{"compound": "HfTaC2", "space_group": "P2/m", "system": "+2.4% uniaxial strain along [100]", "method": "r²SCAN", "density of states within about 0.4 eV of the Fermi energy [states/eV per atom]": 0.245}
{"compound": "NbYCS", "space_group": "R3m, No. 160", "method": "r²SCAN+rVV10", "density of states within about 0.2 eV of the Fermi energy [states/eV per atom]": 0.246, "avg. Fermi velocity v_F [10⁵ m/s]": 3.203}
{"compound": "hcp elemental ruthenium", "space_group": "P63/mmc, No. 194", "system": "P = 4 GPa", "method": "WC", "atomic volume [Å³ per atom]": 13.3, "experimental value": "Ru (P63/mmc) at ambient pressure: volume 13.55 Å³/atom (diffraction)"}
{"compound": "NiPt5Ge2Si2", "space_group": "Cm, No. 8", "system": "-3% (001) biaxial strain", "method": "GGA-PBE", "remark": "doubtful: it includes the strain energy of another functional's geometry", "total energy per atom referenced to zero strain [meV atom⁻¹]": 54.48}
{"compound": "In3GaN4", "space_group": "Pm", "method": "r²SCAN", "theoretical smallest valence-to-conduction band gap at the same k-point [eV]": 0.341}
{"compound": "Zn2MgS2Se", "space_group": "P3m1, No. 156", "system": "-1.5% (0001) biaxial strain", "method": "GGA-PBE", "lattice parameter a [angstrom]": 3.920, "unit-cell parameter c [angstrom]": 9.837, "ρ [g/cm^3]": 3.782, "mean nearest-neighbour distance [angstrom]": 2.390, "shortest Mg–neighbor distance in the first coordination shell [angstrom]": 2.423, "maximum first-shell bond length around magnesium [angstrom]": 2.470}
{"compound": "Zn2SrSb2", "space_group": "P-3m1, No. 164", "method": "r²SCAN", "lattice parameter a [angstrom]": 4.514, "unit-cell parameter c [angstrom]": 7.737, "ρ [g/cm^3]": 5.617, "mean nearest-neighbour distance [angstrom]": 2.837, "experimental value": "a = 4.503, c = 7.721 Å (polycrystal)"}
{"compound": "SnTi5N6", "space_group": "C2/m, No. 12", "system": "+1.5% (001) biaxial strain", "method": "GGA-PBE", "atomic volume [Å³ per atom]": 10.4}
{"compound": "ordered InSe0.5S0.5", "space_group": "P-6m2, No. 187", "method": "PET-OMAD-S+D3(BJ) (machine-learned potential)", "remark": "without LO-TO splitting", "ω_max(Γ) [cm⁻¹]": 284}
{"compound": "Ag3AsSe3", "space_group": "R3c, No. 161", "method": "SevenNet-l3i5+D3(BJ) (machine-learned potential)", "E_f [eV/atom]": -0.06, "experimental value": "formation enthalpy -101.8 kJ/mol, or -0.1507 eV/atom (powder, 298 K, EMF with solid electrolyte)"}
{"compound": "beta-Ge3N4", "space_group": "P63/m", "method": "HSE06@PBE", "theoretical band gap [eV]": 3.43}
{"compound": "NiPtCo2Fe4", "space_group": "Amm2, No. 38", "method": "GGA-PBEsol", "atomic volume [Å³ per atom]": 11.6}